Formula  Space group  System  Theory  Remark  Result  observed
Sn3S4Se2  P-3m1  -  rVV10  -  formation enthalpy -0.42 eV per atom  -
ordered Cd0.5Zn0.5S0.5Se0.5  #25  at 1.5 GPa  GGA-PBEsol  -  conduction-band effective mass 0.10 m_0  -
NbWS2Se2  #156  -  rev-vdW-DF2  -  C33 57.11 GPa; C44 12.69 GPa; polycrystalline Poisson's ratio ν (Hill average) 0.245  -
ordered GaP0.5As0.25Sb0.25  #160  -  GGA-PBE  -  average volume per atom 23.8 Å^3/atom  -
ordered FeSe0.5Te0.5  #99  -3.6% biaxial strain parallel to (001)  DFT-LDA  -  magnetic moment 0.90 Bohr magnetons per atom  -
Cu2HN  #160  -  GGA-PBEsol  -  density of states N(E) averaged over approximately EF ± 0.2 eV 0.161 states/eV per atom; mean Fermi velocity ⟨vF⟩ 2.059 10⁵ m/s  -
Fe3NbLi4O8  #12  -  PBE+U  -  magnetic moment 0.19 Bohr magnetons per atom  -
wurtzite AlSb  P63mc  started as wurtzite  GGA-PBE  -  volumetric mass density 4.099 g cm⁻³; nearest-neighbor distance averaged over all atoms 2.692 angstrom; a 4.389 angstrom; cell length c 7.223 angstrom; d_min(Al–any atom) 2.692 angstrom  AlSb (sphalerite, F-43m): density = 4.218 g/cm³
ordered Cd0.25Hg0.25Zn0.5S  #8  -1.2% biaxial strain parallel to (010)  r2SCAN meta-GGA  -  calculated smallest direct gap 1.331 eV  -
InB2N3  Cmcm  -  r²SCAN+rVV10  -  directionally averaged hole effective mass (harmonic mean) 0.632 m_0  -
AlTaN  #129  -  GGA-PBE  -  density of states N(E) averaged over approximately EF ± 0.2 eV 0.354 states/eV per atom  -
CoNiLaGe2  #119  -  PET-OMat-S (machine-learned potential)  -  Hill-averaged shear modulus GH 48.52 GPa; Young's modulus (Voigt–Reuss–Hill average) 125.8 GPa; C11 170.1 GPa; C12 63.70 GPa; C13 80.83 GPa; C33 138.2 GPa  -
ordered W0.8Mo0.2N  #187  -  LDA (VWN)  -  density of states N(E) averaged over approximately EF ± 0.2 eV 0.535 states/eV per atom  -
SiGa  #186  -  GGA-PBEsol  -  calculated energy gap 0.00 eV  -
HfTaSi2  Pmmm  -  GGA-PBEsol  -  volumetric mass density 10.68 g cm⁻³; nearest-neighbor distance averaged over all atoms 2.640 angstrom; a 3.682 angstrom; b lattice parameter 3.785 angstrom; cell length c 4.637 angstrom; mean Ta-site bond distance (CN = 12) 2.865 angstrom  -
ScAlN2  P-6m2  -  GGA-PBE  -  conduction-band effective mass 0.25 m_0  -
MoTaV2S8  #187  +2.25% (0001) biaxial strain, out-of-plane dimension fixed  GGA-PBEsol  -  density of states N(E) averaged over approximately EF ± 0.4 eV 0.415 states/eV per atom; spin polarization near the Fermi level -19.58 %; max. atomic spin moment ms 0.994 μB  -
cubic perovskite barium stannate  -  initial space group: Pm-3m  GGA-PBEsol  -  polycrystalline Poisson's ratio ν (Hill average) 0.234; longitudinal sound velocity vl (polycrystalline) 6.238 km s⁻¹; S-wave velocity of the polycrystalline material 3.676 km s⁻¹; elastic Debye temperature θD 501.8 K  Poisson's ratio = 0.22 (ceramic, 298 K, 95% dense, derived from measured E and G), longitudinal speed of sound = 6.37 km/s (at 95% of full density, at room temperature, by ultrasonic pulse-echo, on a polycrystal), transverse speed of sound = 3814 m/s (cubic, ceramic, about 95% dense, ultrasonic pulse-echo), Debye temperature = 497 K (single crystal, calorimetric, flux-grown, undoped)
palladium  -  -  GGA-PBE  -  density of states N(E) averaged over approximately EF ± 0.2 eV 2.105 states/eV per atom; mean Fermi velocity ⟨vF⟩ 2.918 10⁵ m/s  -
antiperovskite InSm3N  -  +1.5% uniaxial deformation along [001]  GGA-PBE  -  density of states N(E) averaged over approximately EF ± 0.2 eV 3.988 states/eV per atom; spin polarization near the Fermi level 75.44 %; max. atomic spin moment ms 5.421 μB; energy relative to the unstrained structure 1.225 meV/atom; tension-positive uniaxial stress 1.117 GPa  -
MnS2  Pnnm  +4.5% biaxial strain in the (001) plane  r2SCAN meta-GGA  -  calculated energy gap 0.00 eV  unstrained MnS2 (Pa-3): band gap = 2.0 eV (approximate value quoted from Zhou et al.)
InAlN2  P3m1  -3% uniaxial strain along [0001]  GLLB-SC  -  calculated smallest direct gap 2.326 eV  Al0.5In0.5N (alloy, wurtzite, P63mc): optical gap = 2.56 eV (film, sputtered on sapphire, degenerate n-type 10^20-10^21 cm-3, Burstein-Moss shifted)
Ge2SbGaTe5  #156  -0.5% biaxial strain parallel to (0001)  rev-vdW-DF2  -  average volume per atom 28.3 Å^3/atom  -
ordered LiCl0.75Br0.25  #12  -1.5% biaxial strain parallel to (001)  HSE06@PBE  -  calculated energy gap 6.84 eV  -
NiCo2Ru3  #164  -  GGA-PBE  -  volumetric mass density 10.63 g cm⁻³; nearest-neighbor distance averaged over all atoms 2.444 angstrom; a 4.124 angstrom; cell length c 5.088 angstrom; mean Ru-site bond distance (CN = 8) 2.556 angstrom  -
ordered Mg0.25Zn0.75O  #156  -  GGA-PBEsol  without LO-TO splitting  highest phonon wavenumber at q = 0 (without LO–TO splitting) 586 cm^-1  -
ordered Hf0.25Zr0.25Ti0.5S2  #6  -  MACE-MPA-0 (machine-learned potential)  -  lowest zone-centre optic mode frequency (negative when imaginary) 70.90 cm^-1  -
10H-zinc sulphide  -  +1.5% biaxial strain parallel to (10-10)  PET-OMat-S (machine-learned potential)  -  average volume per atom 20.6 Å^3/atom  unstrained ZnS (10-layer polytype, P63mc): volume = 19.76 Å³/atom (diffraction)
NiZnSn8  C222  -0.75% biaxial strain in the (100) plane  r2SCAN meta-GGA  doubtful  density of states N(E) averaged over approximately EF ± 0.2 eV 0.467 states/eV per atom  -
NiPtFeCr  #99  same cell size and shape as MoFePtNi  WC  -  density of states N(E) averaged over approximately EF ± 0.2 eV 1.044 states/eV per atom; mean Fermi velocity ⟨vF⟩ 2.608 10⁵ m/s; spin polarization near the Fermi level -10.78 %; max. atomic spin moment ms 2.928 μB  -
rock-salt tin(II) telluride  #225  -  optB88-vdW  -  average volume per atom 33.0 Å^3/atom  volume = 31.45 Å³/atom (diffraction)
Fe2Co2Ni3  I4mm  -  PET-OMat-S (machine-learned potential)  -  Hill-averaged shear modulus GH 76.57 GPa; Young's modulus (Voigt–Reuss–Hill average) 197.6 GPa; C11 298.6 GPa; C12 44.72 GPa; C13 124.5 GPa; C33 230.4 GPa  -